DFT results

With SevenNet-0 (machine-learned potential), we obtain for RuCo3Si8 in R-3m (remark: without LO-TO splitting) a highest optical phonon frequency at Γ of 376 1/cm.
With vdW-DF-cx, we obtain for Si5GeN8 in Pm (ε_biax = +4.5% in the (001) plane, all other strains zero) a calculated band gap of 3.0 eV.
Calculations on HfZrN2 in P-6m2 (+3.6% axial strain in the [0001] direction) with DFT-PBE yield a lattice parameter a of 3.151 Å, a unit cell dimension c of 5.667 Å, a ρ_calc of 10.14 g/cm^3, a mean nearest-neighbor separation of 2.297 Å, a shortest center-to-vertex distance in the N coordination polyhedron of 2.289 Å and a longest N bond length in the first coordination shell of 2.324 Å.
Calculations on Mn6IrFeN2 in Fm-3m with DFT-PBE yield a ρ_calc of 9.615 g/cm^3, a mean nearest-neighbor separation of 2.025 Å, a lattice parameter a of 7.479 Å and a mean bond length between the Fe site and its 12 nearest neighbours of 2.644 Å.
Calculations on AgCrTiS4 in P2/m (using the AgCrHfS4 cell parameters) with DFT-PBEsol yield a mean nearest-neighbor separation of 2.453 Å and a mean bond length between the Ti site and its 6 nearest neighbours of 2.444 Å.
With r²SCAN+D3(BJ), we obtain for MoReS4 in C2/m (+2% axial strain in the [001] direction) a volume of 18 Å3/atom.
With PET-OMAD-S (machine-learned potential), we obtain for K2TaAsO6 in Fm-3m a frequency of the lowest Γ-point optical mode (negative values denote imaginary frequencies) of 179.4 1/cm.
Calculations on cubic BaTiO3 (+1% axial strain in the [110] direction) with PET-OMAD-S+D3(BJ) (machine-learned potential) yield an elastic strain energy of 1.124 meV per atom and a σ (uniaxial, tension positive) of 2.906 GPa.
Calculations on InAsO4 in P3121 with DFT-PBEsol yield a volume of 15 Å3/atom.
With PBE+U, we obtain for BaMg2V2O8 in R-3 a calculated gap between occupied and unoccupied bands at the sampled k-points (may overestimate the band gap, reported as 0 below 0.1 eV) of 3.71 eV.
With SevenNet-l3i5 (machine-learned potential), we obtain for NiFe in P2/m a volume of 11 Å3/atom. Experimentally, NiFe (P4/mmm) has a volume of 11.49 Å³/atom (diffraction).
Calculations on RuCoNi2Si8 in P4mm (ε_biax = +1% in the (001) plane) with DFT (LDA) yield a density of states within about 0.4 eV of the Fermi energy of 0.306 states/eV per atom.
With MACE-MPA-0 (machine-learned potential), we obtain for ZnSnO2 in P4/nmm (remark: doubtful: it includes the strain energy of another functional's geometry) an enthalpy of formation of -1.3 eV/atom.
With DFT (LDA), we obtain for TaNb3VN5 in R3m (at 4 gigapascals) a calculated band gap of 0.0 eV.
Calculations on diamond-cubic Ge in Fd-3m with PBE0 yield a calculated band gap of 0.8 eV.
With DFT-PBE, we obtain for PdPb2 in I4/mcm (+1.5% biaxial strain in the (001) plane) a density of states within about 0.2 eV of the Fermi energy of 0.531 states/eV per atom, an elastic strain energy of 3.390 meV per atom and a mean in-plane stress σ_∥ (positive = tensile) of 1.518 GPa.